rock salt LiH, -3% biaxial strain in (111), no Poisson relaxation by PBEsol → calculated minimum direct band gap 2.664 eV
MoSeTe (space group P6<sub>3</sub>mc, no. 186), pressure: 4 GPa by HSE06@PBE → calculated minimum direct band gap 1.758 eV
TaAlBa<sub>2</sub>O<sub>6</sub> (space group P4/mmm, no. 123) by HSE06@PBE → calculated minimum direct band gap 3.107 eV
Ag2TaNbO6 (space group R-3) by PBE → calculated minimum direct band gap 1.650 eV
WMoS2Se2 (space group Pm), -4.5% biaxial strain in the (001) plane by HSE06@PBE → calculated minimum direct band gap 1.628 eV; vs lab value: WMoS2Se2 (alloy, P63/mmc): optical gap = 1.74 eV (nanostructure, UV-Vis absorbance)
WMo3S8 (space group Imm2) by LDA → calculated minimum direct band gap 1.499 eV
SnSi<sub>6</sub>C<sub>7</sub> (space group R3m, no. 160), (0001) in-plane biaxial strain of +2% by r²SCAN → calculated minimum direct band gap 2.807 eV
cubic TaKO<sub>3</sub>, (001) in-plane biaxial strain of -2% by GW (G0W0@PBE) → calculated minimum direct band gap 3.932 eV; vs lab value: unstrained TaKO3 (Pm-3m): smallest direct gap = 4.15 eV (295 K, spectroscopic ellipsometry)
ε-InSe (space group P-6m2, no. 187), -2.4% biaxial strain in (0001), no Poisson relaxation by RPBE+D3 → calculated minimum direct band gap 0.642 eV; vs lab value: unstrained InSe (P-6m2): band gap = 1.31 eV (4 K, near-band-edge photoluminescence peak)
TaScO<sub>4</sub> (space group P2<sub>1</sub>/c, no. 14) by MS2 → calculated minimum direct band gap 2.816 eV
PbCs<sub>2</sub>GeI<sub>6</sub> (space group P4/mmm, no. 123), pressure: 3 GPa by AM05 → calculated minimum direct band gap 0.316 eV
8H-SiC (space group P63mc), +1.6% biaxial strain in the (0001) plane, other dimensions held by HSE06@PBE → calculated minimum direct band gap 3.874 eV; vs lab value: unstrained SiC (3C, F-43m): smallest direct gap = 6.0 eV (298 K)
GeSi<sub>2</sub>O<sub>6</sub> (space group C222, no. 21) by PBE → calculated minimum direct band gap 4.448 eV
Cd<sub>2</sub>SSe (space group Pm, no. 6), ε_[100] = -0.5%, uniaxial by PBEsol → calculated minimum direct band gap 0.684 eV
SnTiO<sub>4</sub> (space group Cmmm, no. 65) by revPBE → calculated minimum direct band gap 1.643 eV
HgCd<sub>3</sub>S<sub>4</sub> (space group Pm, no. 6) by PBE+D3(BJ) → calculated minimum direct band gap 0.696 eV